Calculated properties

WC predicts that Pb2ZrSnO6 in Pmm2 ((001)-plane biaxial strain: -1%) (remark: doubtful) has a hole effective mass m_h* harmonically averaged over directions of 1.227 mₑ.
DFT-LDA predicts that C3H4I2O2 in P21/c (at 0.5 GPa) has a hole effective mass m_h* harmonically averaged over directions of 2.312 mₑ.
rVV10 gives C16H4Cl4N4 in P-1 (at 1 gigapascals) (remark: doubtful) a hole effective mass m_h* harmonically averaged over directions of 1.351 mₑ.
rev-vdW-DF2 predicts that BiNO2F6 in Cmmm (remark: doubtful) has a hole effective mass m_h* harmonically averaged over directions of 4.034 mₑ.
vdW-DF2 gives beta-TeO2 in Pbca (at 2 GPa) a hole effective mass m_h* harmonically averaged over directions of 0.980 mₑ.
optB88-vdW gives C2Sb2O6S2 in C2/c (at 6 gigapascals) a hole effective mass m_h* harmonically averaged over directions of 0.657 mₑ.
optB86b-vdW gives Sn2HfSSe5 in P3m1 a hole effective mass m_h* harmonically averaged over directions of 0.500 mₑ.
r2SCAN meta-GGA predicts that In2Si2O7 in P2_1/m (remark: doubtful) has a hole effective mass m_h* harmonically averaged over directions of 3.710 mₑ.
GGA-PBEsol gives Ba2I3Br in P-3m1 a hole effective mass m_h* harmonically averaged over directions of 0.661 mₑ.
rVV10 gives C7H5Br2NO2 in P-1 (-1.5% uniaxial strain along [001]) a hole effective mass m_h* harmonically averaged over directions of 2.891 mₑ, a strain energy of 0.040 meV per atom and a uniaxial stress (+ tensile, − compressive) of -0.066 GPa.
r2SCAN meta-GGA predicts that Ga2AlB2N5 in Imm2 (+3.6% shear strain between [010] and [001]) (remark: doubtful) has a hole effective mass m_h* harmonically averaged over directions of 0.800 mₑ.
GLLB-SC predicts that chalcopyrite CuGaTe2 in I-42d (ε = +3% along [100], all other strain components zero) has a hole effective mass m_h* harmonically averaged over directions of 0.141 mₑ. In the lab, CuGaTe2 (I-42d) shows a hole mass of 0.65 m_e (powder, doped, 300 K, density-of-states mass from measured Seebeck and Hall data).
r2SCAN+rVV10 gives C6H6 in Pbca a hole effective mass m_h* harmonically averaged over directions of 2.381 mₑ.
GGA-PBEsol predicts that CdGePSb in I212121 (on the lattice of CdGePAs) (remark: doubtful: the gap is so narrow that the bands may be inverted) has a hole effective mass m_h* harmonically averaged over directions of 0.084 mₑ.
HISS gives C4H12Br4FeP in F-43m (remark: doubtful: the result may have an error that comes from the set-up or the analysis) a hole effective mass m_h* harmonically averaged over directions of 1.359 mₑ.
LAK gives KBa2BiO5 in Immm ((010)-plane biaxial strain: -1.5%) (remark: doubtful) a hole effective mass m_h* harmonically averaged over directions of 1.898 mₑ.
WC gives Ca4Sn2S3O5 in Pm ((001)-plane biaxial strain: -0.5%) (remark: doubtful) a hole effective mass m_h* harmonically averaged over directions of 0.769 mₑ.
r2SCAN meta-GGA gives YBiO2Se in Cmcm (+2.4% biaxial strain in the (100) plane) a hole effective mass m_h* harmonically averaged over directions of 0.636 mₑ, a strain energy of 10.25 meV per atom and an average in-plane normal stress (+ tensile, − compressive) of 3.658 GPa.
r2SCAN meta-GGA predicts that In4SiS4 in Cc (ε_[010] = +2%, uniaxial) has a hole effective mass m_h* harmonically averaged over directions of 0.279 mₑ.
r2SCAN meta-GGA gives KGaBr6 in P1 (remark: doubtful) a hole effective mass m_h* harmonically averaged over directions of 3.577 mₑ.
GLLB-SC predicts that NaS in Cmce (shear strain of +2.25% between the [100] and [010] directions) has a hole effective mass m_h* harmonically averaged over directions of 1.777 mₑ.
r2SCAN meta-GGA gives AgZnGaS3 in Cm (-1% biaxial strain in the (001) plane) a hole effective mass m_h* harmonically averaged over directions of 1.083 mₑ, a strain energy of 1.368 meV per atom and an average in-plane normal stress (+ tensile, − compressive) of -0.993 GPa.
PBEsol+D3(BJ) gives chalcopyrite MgSiP2 in I-42d (ε_[100] = +1%, uniaxial) a hole effective mass m_h* harmonically averaged over directions of 0.341 mₑ, a median photon energy hν for optical transitions of 4.418 eV, a strain energy of 0.406 meV per atom and a uniaxial stress (+ tensile, − compressive) of 0.677 GPa.
r2SCAN+D3(BJ) predicts that COTe in R3m (ε_[11-20] = +2%, uniaxial) (remark: doubtful) has a hole effective mass m_h* harmonically averaged over directions of 1.542 mₑ.